Computed values

At the r2SCAN with independent particles and HSE06's gap, at 589 nm level, Ga8SiO14 [Pmc21] shows a double refraction at 589 nm (if that is longer than the direct-gap wavelength) of 0.025 and a refractive index n at 589 nm (below the direct band gap) of 1.75.

In the lab, Ag2Se (P212121) shows a density of 8 g/cm³ and a cohesive energy of 2.91 eV per atom (heats of formation). At the r2SCAN+rVV10 level, silver(I) selenide [Pnma, orthorhombic] shows a mass per unit volume of 8.18 g cm⁻³, a formation energy with respect to competing phases of 12 meV atom⁻¹ and a cohesive energy (E_coh) of 3.13 eV/atom.

At the DFT-HSE06 level, Cd4ZnSe5 [R3m] shows a calculated direct gap E_g^dir of 1.54 eV and a calculated energy gap including spin-orbit interaction of 1.40 eV.

According to DFT-r2SCAN, Sc2TcSi2 [C2/m] has a total magnetic moment per atom of 0.00 μB per atom.

At the DFT-r2SCAN level, Sr₂Ga₂S₅ [Pbca, orthorhombic] shows a phonon thermal conductivity κ_ph in the direction where it is highest, from the Boltzmann equation with r2SCAN at 300 K of 1.68 W/(m·K).

At the DFT-HSE06 level, Na₂ZnGeO₄ [Pc, monoclinic] shows a calculated direct gap E_g^dir of 4.62 eV.

According to r2SCAN+U, FePtSbO6 [P-31c] has a K_0 of 192 GPa.

At the r2SCAN+rVV10 level, KGe₂N₃ [Cmc2₁, orthorhombic] shows a total magnetic moment per atom of 0.00 μB per atom.

According to r2SCAN+rVV10, the (0001) surface plane of MgZn₂N₂ [P-3m1, trigonal] has an IP of 3.62 eV.

Experimentally, Ag3PS4 (Pmn21) has a band gap of 2.43 eV (powder, diffuse reflectance). At the an optimally tuned hybrid with spin-orbit coupling level, Ag3PS4 [Pmn21] shows a calculated energy gap of 2.68 eV.

At the r2SCAN+rVV10 level, Ba₃Sn₄Bi [I4/mcm, tetragonal] shows a ΔH_f of -0.80 eV/atom.

At the r2SCAN with independent particles and HSE06's gap level, Ba2O(SeO4) [C2/m] (gap: HSE06, wavelength: 589, thickness: 500) shows an absorption coefficient at 589 nm of 0.00 per μm, a maximum theoretical power conversion efficiency (PCE) of a solar absorber layer 500 nm thick of 0.0 %, an IPA optical dielectric constant of 3.05 and a ν_d of 44.1.

At the HSE06+D3 level, LiSnI₃ [Cmc2₁, orthorhombic] (remark: with a line 88% as strong at 115 cm⁻¹) shows a strongest IR-active phonon frequency from the HSE06 hybrid functional of 216 cm⁻¹.

According to perturbation theory (r2SCAN), LiGaSe2 [I-42d] has a high-frequency dielectric constant ε_∞ used in the AMSET calculation of 5.3.

At the DFT-r2SCAN level, the (116) surface of MoNi5Cu2 [I4/mmm] (no spin) shows a workfunction of 4.80 eV.

According to DFT-r2SCAN, Tb₄Zn₃Al [Im-3m, cubic] (remark: 4f levels left out) has a calculated energy gap of 0.00 eV.

According to DFT-r2SCAN, Ti4CrBi2 [I4/mcm] has a largest local moment of 1.10 μ_B, a net magnetization of 0.02 T, a magnitude of the spin polarization at the Fermi level of 30 % and an energy by which FM order is favored over the best competing order of 5 meV per magnetic atom.

At the r2SCAN+rVV10 level, Ag2CdSiTe4 [I-42m] shows a Debye sound velocity of 1.73 km/s, a highest acoustic velocity v_max over all propagation directions of 3.55 km/s, a slowest speed of sound in any crystal direction of 1.23 km/s, a longitudinal acoustic impedance of the polycrystalline aggregate of 19.6 MRayl and a minimum lattice thermal conductivity at 300 K (Cahill model) of 0.35 W/(m·K).

According to Boltzmann equation in r2SCAN, AgMg₂GaTe₄ [I-42m, tetragonal] has a relative coherence contribution to the lattice thermal conductivity at 300 K (BTE, r2SCAN) of 2.72 %, a ratio of κ_L in the most conductive direction to that in the least conductive at 300 K (Boltzmann transport, r²SCAN) of 1.01, a κ_lat along the lowest-conductivity axis (T = 300 K, BTE, r²SCAN) of 2.70 W/(m·K), a mean relative phonon linewidth at 300 K (r2SCAN) of 1.5 % and a r2SCAN BTE lattice thermal conductivity at 300 K, averaged over x, y and z of 2.71 W/(m·K).

At the DFT-r2SCAN level, the (110) surface plane of Y₃GaS₆ [Cmc2₁, orthorhombic] shows an E_surf of 0.63 J/m^2.

According to DFT-r2SCAN, B₈O [Cm, monoclinic] has a shear modulus of elasticity of 200 GPa and a Young's modulus of elasticity of 458 GPa.

At the DFT-r2SCAN level, Au₂Cd₃ [I4/mmm, tetragonal] shows a volume per atom of 19.3 Å3/atom.

According to DFT-r2SCAN, ZnMnSnO₄ [P4₁22, tetragonal] has a ΔH_f of -1.81 eV/atom.

At the r2SCANh level, Cd2SnGeP4 [I-4] shows a high-frequency dielectric constant ε_∞ of 9.86, a frequency of the softest optical mode at the Brillouin-zone center of 64 cm⁻¹ and a wavenumber of the highest vibrational mode at the Brillouin zone center with TO–LO splitting of 387 cm⁻¹.